Simulation summary

Within r2SCAN+rVV10, rock-salt InTe(111) on a cubic MgAl2O4(111) substrate is found to have a shortest interatomic distance across the interface of 2.18 angstrom and an interface dipole of 1.99 eV. Within r2SCAN+rVV10, Rh(001) in contact with ZnO(11−20) (remark: this method failed a lab check: a work of adhesion's change between two substrates) is found to have an ideal work of separation of 1.89 J m⁻², a work of adhesion (limited to the metal's work of cohesion) of 1.89 J m⁻² and an equilibrium contact angle of 113 degrees. Within r2SCAN+rVV10, tetragonal ZnF2(100) on a half-Heusler LiZnP(110) substrate is found to have an ideal work of separation of 1.60 J m⁻², a shortest interatomic distance across the interface of 1.77 angstrom and an interface dipole of 0.965 eV. Within r2SCAN, trigonal Co3Si5P in P-3m1, trigonal is found to have a mass density of 5.14 g/cm^3, an energy relative to competing phases of 43 meV atom⁻¹, an energy of cohesion of 4.93 eV atom⁻¹ and a N(EF) of 0.25 per eV per atom. hexagonal SrGa6Al6O19 in P63/mmc, hexagonal was studied in r2SCAN, where its lattice mismatch strain on GaN(0001) (best symmetry-preserving match) equals 2.9 %, its smallest commensurate supercell area on GaN(0001) with strain ≤ 2% equals 114 Å², its epitaxial strain on GaN(0001) (best simple symmetry-preserving lattice match) equals 2.9 % and its epitaxial strain on GaN(0001) (best simple match) equals 2.9 %. Within HSE06 with r2SCAN's spin-orbit shift, 1L-BiI3/1L-WSi2N4 is found to have a computed energy gap of WSi2N4 of 2.73 eV and a computed energy gap of BiI3 of 2.16 eV. In the lab, La (Fm-3m) shows a volume of 37.03 Å³/atom (diffraction). Within r2SCAN, fcc lanthanum in Fm-3m, cubic is found to have a mean atomic volume of 36.9 A^3/atom. the InGaAs (In content 25%)/Al0.0625Ga0.9375As0.875P0.125 interface on a (001) GaAs substrate was studied in HSE06+SOC, where its CBO (Al0.0625Ga0.9375As0.875P0.125 − In0.25Ga0.75As) equals 0.324 eV, its VBO (In0.25Ga0.75As − Al0.0625Ga0.9375As0.875P0.125) equals 0.182 eV, its computed energy gap of In0.25Ga0.75As equals 0.950 eV and its computed energy gap of Al0.0625Ga0.9375As0.875P0.125 equals 1.46 eV. Within r2SCAN+rVV10 with HSE06 band edges, the monoclinic ZnV2O6(201)/monoclinic V2O5(001) heterojunction is found to have a VBO (ZnV2O6 − V2O5) of 0.693 eV and a CBO (ZnV2O6 − V2O5) of 1.44 eV. Fm-3m NaCl(110) on Pnma LaFeO3(100) was studied in r2SCAN+rVV10, where its ideal work of separation equals 0.886 J m⁻², its shortest interatomic distance across the interface equals 2.38 angstrom and its interface dipole equals -0.0282 eV. the cubic La2O3(110)/cubic CdTe(110) heterojunction was studied in r2SCAN+rVV10 with HSE06 band edges, where its VBO (La2O3 − CdTe) equals -0.837 eV and its CBO (La2O3 − CdTe) equals 2.78 eV. cubic YZn(110) on a hexagonal AlN(11-20) substrate was studied in r2SCAN+rVV10 (remark: this method failed a lab check: work of separation), where its ideal work of separation equals 1.82 J m⁻². Within a dielectric-dependent hybrid+SOC, the β-(Al0.125Ga0.875)2O3/β-(Al0.75Ga0.25)2O3 interface on a (010) β-Al0.5Ga1.5O3 substrate (remark: this method failed a lab check: barrier for holes) is found to have a VBO (β-(Al0.125Ga0.875)2O3 − β-(Al0.75Ga0.25)2O3) of 0.166 eV. the β-Al0.25In0.5Ga1.25O3/β-(Al0.25Ga0.75)2O3 interface on a (−201) β-Al1.25In0.5Ga0.25O3 substrate was studied in a dielectric-dependent hybrid+SOC (remark: this method failed a lab check: barrier for holes), where its VBO (β-Al0.25In0.5Ga1.25O3 − β-(Al0.25Ga0.75)2O3) equals 0.324 eV. A15 trichromium silicide was studied in r2SCAN, where its bulk elastic modulus equals 147 GPa. cubic CdS(110) on a tetragonal AlInAs2(100) [zincblende (110)] substrate was studied in r2SCAN+rVV10, where its ideal work of separation equals 1.56 J m⁻², its shortest interatomic distance across the interface equals 2.31 angstrom and its interface dipole equals -0.123 eV. Within r2SCAN+rVV10 with HSE06 band edges, the hexagonal MoSe2(0001)/orthorhombic Ca2SnO4(010) heterojunction is found to have a VBO (MoSe2 − Ca2SnO4) of 1.44 eV and a CBO (MoSe2 − Ca2SnO4) of -1.64 eV. 1L-MoS2/1L-ZrSe2 was studied in r2SCAN+rVV10 with HSE06 band edges, where its CBO (MoS2 − ZrSe2) equals 0.733 eV. monoclinic HfS3(001) on a cubic RbH(110) substrate was studied in r2SCAN+rVV10, where its ideal work of separation equals 0.235 J m⁻², its shortest interatomic distance across the interface equals 3.29 angstrom and its interface dipole equals 1.29 eV. Within r2SCAN+rVV10 with HSE06 band edges, cubic PtAl(100) on a cubic CaO(100) substrate (remark: this method failed a lab check: a barrier's change between two metals on one substrate) is found to have a Schottky barrier Φn of 1.66 eV and a Schottky barrier Φp of 3.65 eV. CuAl2-type FeSn2(100) on a hexagonal GaN(10-10) substrate was studied in r2SCAN+rVV10 with HSE06 band edges (remark: this method failed a lab check: a barrier's change between two metals on one substrate), where its Schottky barrier Φn equals 1.19 eV and its Schottky barrier Φp equals 2.01 eV. trigonal Ca4SnSb3 in P3m1, trigonal was studied in r2SCAN, where its E_f equals -0.96 eV atom⁻¹. hexagonal PtSb(10-10) on an orthorhombic BaTiO3(010) substrate was studied in r2SCAN+rVV10 with HSE06 band edges (remark: this method failed a lab check: a barrier's change between two metals on one substrate), where its Schottky barrier Φn equals 0.619 eV and its Schottky barrier Φp equals 2.90 eV. Within r2SCAN+rVV10 with HSE06 band edges, the cubic NaF(100)/tetragonal La2O2Te(101) heterojunction is found to have a VBO (NaF − La2O2Te) of -5.28 eV and a CBO (NaF − La2O2Te) of 0.937 eV. the cubic CuBr(110)/γ-Bi2MoO6(100) heterojunction was studied in r2SCAN+rVV10 with HSE06 band edges, where its VBO (CuBr − Bi2MoO6) equals 2.01 eV and its CBO (CuBr − Bi2MoO6) equals 1.16 eV. fcc Au(110) on a cubic BaZrO3(110) substrate, lattice match 2 was studied in r2SCAN+rVV10 with HSE06 band edges (remark: this method failed a lab check: a barrier's change between two metals on one substrate), where its Schottky barrier Φn equals 1.89 eV and its Schottky barrier Φp equals 2.79 eV. monolayer SnSe on Al(110) was studied in r2SCAN+rVV10 (remark: the sheet didn't stay whole), where its Wad (unrelaxed) equals 1.11 J m⁻², its out-of-plane spacing between the 2D layer and the electrode equals 2.47 angstrom, its work function Φ of the contact equals 4.08 eV and its VL shift on addition of the two-dimensional layer equals -0.165 eV. rhombohedral LiPb(11-20) on a hexagonal BN(0001) substrate was studied in r2SCAN+rVV10, where its shortest interatomic distance across the interface equals 3.63 angstrom and its interface dipole equals 0.414 eV. Within r2SCAN+rVV10, cubic ScSb(100) on a cubic ZnS(100) substrate, lattice match 2 is found to have a shortest interatomic distance across the interface of 2.57 angstrom and an interface dipole of -0.347 eV. Cmcm TiSi2(010) on R-3c GaF3(01-12) was studied in r2SCAN+rVV10 (remark: this method failed a lab check: work of separation), where its ideal work of separation equals 1.28 J m⁻². fcc Rh(111) on a hexagonal Re(0001) substrate, lattice match 3 was studied in r2SCAN+rVV10, where its ideal work of separation equals 5.26 J m⁻², its shortest interatomic distance across the interface equals 2.47 angstrom and its contact potential equals 0.0589 eV. Within r2SCAN+rVV10, P21/m MoTe2(001) on F-43m ZnTe(110) is found to have a shortest interatomic distance across the interface of 3.84 angstrom and an interface dipole of 0.0427 eV.